Computed values

When Mo₂SSeTe₂ (No. 6) is calculated with HSE, the computed maximum gap around the Fermi energy is 1.109 eV and the computed ε(lowest unoccupied) − ε(highest occupied) is 1.109 eV.
When AlGaSc₂N₄ (No. 6) is calculated with HSE, the computed maximum gap around the Fermi energy is 3.786 eV and the computed ε(lowest unoccupied) − ε(highest occupied) is 3.786 eV.
When a nitrogen atom occupying an oxygen lattice site (site 1 of 2) in WNaKO₂F₄ (No. 129) (12.5% N-doped) is calculated with r²SCAN, the computed maximum gap around the Fermi energy is 1.474 eV and the computed ε(lowest unoccupied) − ε(highest occupied) is 1.474 eV.
When TiHf₄S₁₀ (No. 164) is calculated with HSE06+D3(BJ), the computed maximum gap around the Fermi energy is 1.248 eV and the computed ε(lowest unoccupied) − ε(highest occupied) is 1.248 eV.
We ran HSE06@PBE on a neutral tin-on-platinum antisite defect in PtSnS₄ (No. 156) (simulation box of 24 atoms) and found that its computed maximum gap around the Fermi energy is 1.400 eV and its computed ε(lowest unoccupied) − ε(highest occupied) is 1.400 eV.
We ran DD-RSH-CAM on a neutral O vacancy (site 2 of 4) in CaB2O4 (P1) (28-atom cell) and found that its computed maximum gap around the Fermi energy is 7.269 eV and its computed ε(lowest unoccupied) − ε(highest occupied) is 7.269 eV.
When a tellurium atom occupying an antimony lattice site in ZnCaSbH (No. 166) (1 out of 8) is calculated with r2SCAN+SOC, the computed maximum gap around the Fermi energy is 0.611 eV and the computed ε(lowest unoccupied) − ε(highest occupied) is 0.000 eV.
When an iridium atom occupying a cobalt lattice site in Co₂ZnO₄ (No. 141) (1 out of 8) is calculated with mTASK, the computed maximum gap around the Fermi energy is 1.122 eV and the computed ε(lowest unoccupied) − ε(highest occupied) is 1.122 eV. Experimentally, Co2ZnO4 (Fd-3m) has a band gap of 1.3 eV (film, x-ray photoemission and absorption with optical spectroscopy).
When GaInCu₂Se₂Te₂ (No. 5) is calculated with HSE, the computed maximum gap around the Fermi energy is 1.041 eV and the computed ε(lowest unoccupied) − ε(highest occupied) is 1.041 eV.
When orthorhombic perovskite GaLaO₃ is calculated with GAM, the computed maximum gap around the Fermi energy is 3.464 eV and the computed ε(lowest unoccupied) − ε(highest occupied) is 3.464 eV. Experiment gives it a band gap of 4.4 eV (orthorhombic perovskite).
When Hg substituting for B in Mg3BN3 (P4/mmm) (1 in 8) is calculated with HISS (remark: doubtful), the computed maximum gap around the Fermi energy is 2.201 eV, the total spin magnetic moment of the cell is 1 μB and the maximum spin magnetic moment on a single atom is 0.138 μB.
We ran r2SCAN+rVV10 on a germanium atom occupying a phosphorus lattice site in Al₅PSb₄ (No. 8) (1 out of 5) and found that its computed maximum gap around the Fermi energy is 1.114 eV and its computed ε(lowest unoccupied) − ε(highest occupied) is 0.000 eV.
We ran HSE on GeS₂ (No. 43) and found that its computed maximum gap around the Fermi energy is 3.640 eV and its computed ε(lowest unoccupied) − ε(highest occupied) is 3.640 eV. As measured, GeS2 (phase not stated) has a band gap of 3.4 eV.
When La₂BaS₄ (No. 63) is calculated with HSE, the computed maximum gap around the Fermi energy is 2.473 eV and the computed ε(lowest unoccupied) − ε(highest occupied) is 2.473 eV.
We ran mBEEF on a neutral boron self-interstitial in Ga₄BAs₅ (No. 82) (simulation box of 40 atoms) and found that its computed maximum gap around the Fermi energy is 1.241 eV and its computed ε(lowest unoccupied) − ε(highest occupied) is 0.000 eV.
We ran r²SCAN on InGaAl2P4 (Pmm2) and found that its computed maximum gap around the Fermi energy is 1.843 eV and its computed ε(lowest unoccupied) − ε(highest occupied) is 1.843 eV.
We ran LAK on a hafnium atom occupying a tantalum lattice site in TaBiSn₂O₆ (No. 146) (1 out of 4) and found that its computed maximum gap around the Fermi energy is 2.251 eV and its computed ε(lowest unoccupied) − ε(highest occupied) is 0.000 eV.
We ran HSE06+D3(BJ) on Al₂Te₂ClI (No. 8) and found that its computed maximum gap around the Fermi energy is 2.629 eV and its computed ε(lowest unoccupied) − ε(highest occupied) is 2.629 eV.
We ran TM on AlIn₂ScO₆ (No. 12) and found that its computed maximum gap around the Fermi energy is 1.776 eV and its computed ε(lowest unoccupied) − ε(highest occupied) is 1.776 eV.
When Al₃In₄Sb₇ (No. 8) is calculated with GGA-PBEsol, the computed maximum gap around the Fermi energy is 0.200 eV and the computed ε(lowest unoccupied) − ε(highest occupied) is 0.200 eV.
We ran CAM-B3LYP on a neutral tungsten-on-molybdenum antisite defect in MoW₃S₈ (No. 187) (simulation box of 48 atoms) and found that its computed maximum gap around the Fermi energy is 4.226 eV and its computed ε(lowest unoccupied) − ε(highest occupied) is 4.226 eV. When Mo0.25W0.75S2 (alloy, P63/mmc) is measured, the band gap is 2.27 eV (1 layer, 300 K, scanning tunnelling spectroscopy).
When a neutral oxygen self-interstitial in HFeO₂ (No. 1) (simulation box of 32 atoms) is calculated with HISS, the computed maximum gap around the Fermi energy is 4.344 eV, the computed ε(lowest unoccupied) − ε(highest occupied) is 4.344 eV, the total spin magnetic moment of the cell is 0.000 μB and the maximum spin magnetic moment on a single atom is 4.182 μB.
We ran HSE on a lead atom occupying a gallium lattice site in GaIn₂NaF₆ (No. 225) (1 out of 4) and found that its computed maximum gap around the Fermi energy is 3.196 eV, its computed ε(lowest unoccupied) − ε(highest occupied) is 0.000 eV, its total spin magnetic moment of the cell is 1 μB and its maximum spin magnetic moment on a single atom is 0.095 μB.
We ran B3PW91 on Si substituting for Zn in ZnTe (P6422) (8.33% Si) and found that its computed maximum gap around the Fermi energy is 1.267 eV and its computed ε(lowest unoccupied) − ε(highest occupied) is 1.267 eV. Experiment gives undoped ZnTe (phase not stated) a band gap of 2.26 eV (300 K, direct; zincblende and wurtzite not distinguished).
When a thallium atom occupying an indium lattice site in wolframite TaInO₄ (25% Tl-doped) is calculated with HISS, the computed maximum gap around the Fermi energy is 5.538 eV and the computed ε(lowest unoccupied) − ε(highest occupied) is 5.538 eV.
When W substituting for Nb in VNbO4 (Pmma) (1 in 4) is calculated with HSE, the computed maximum gap around the Fermi energy is 0.851 eV, the computed ε(lowest unoccupied) − ε(highest occupied) is 0.851 eV, the total spin magnetic moment of the cell is 9 μB and the maximum spin magnetic moment on a single atom is 1.799 μB.
We ran sX-LDA on a neutral oxygen vacancy in CuBa₂O₂F (No. 166) (simulation box of 42 atoms) (remark: doubtful) and found that its computed maximum gap around the Fermi energy is 2.280 eV.
We ran HSE on a chromium atom occupying a molybdenum lattice site in rocksaline MoMgN₂ (12.5% Cr-doped) and found that its computed maximum gap around the Fermi energy is 0.743 eV and its computed ε(lowest unoccupied) − ε(highest occupied) is 0.743 eV.
When a neutral P-on-Sb antisite (next to 4 Ga) in InGa7P6Sb2 (Pm) (32-atom cell) is calculated with GW (G₀W₀@r2SCAN), the computed maximum gap around the Fermi energy is 1.338 eV and the computed ε(lowest unoccupied) − ε(highest occupied) is 1.338 eV.
When a neutral antimony vacancy (site 2 of 2) in Al₆P₃AsSb₂ (No. 6) (simulation box of 24 atoms) is calculated with HSE, the computed maximum gap around the Fermi energy is 0.471 eV, the computed ε(lowest unoccupied) − ε(highest occupied) is 0.471 eV, the total spin magnetic moment of the cell is 1 μB and the maximum spin magnetic moment on a single atom is 0.062 μB.
When a tin atom occupying a lead lattice site in PbRb₂Te₂ (No. 72) (1 out of 6) is calculated with HSE, the computed maximum gap around the Fermi energy is 1.737 eV and the computed ε(lowest unoccupied) − ε(highest occupied) is 1.737 eV.
We ran HSE on Pt2CuS4 (P2/m) and found that its computed maximum gap around the Fermi energy is 0.963 eV and its computed ε(lowest unoccupied) − ε(highest occupied) is 0.963 eV.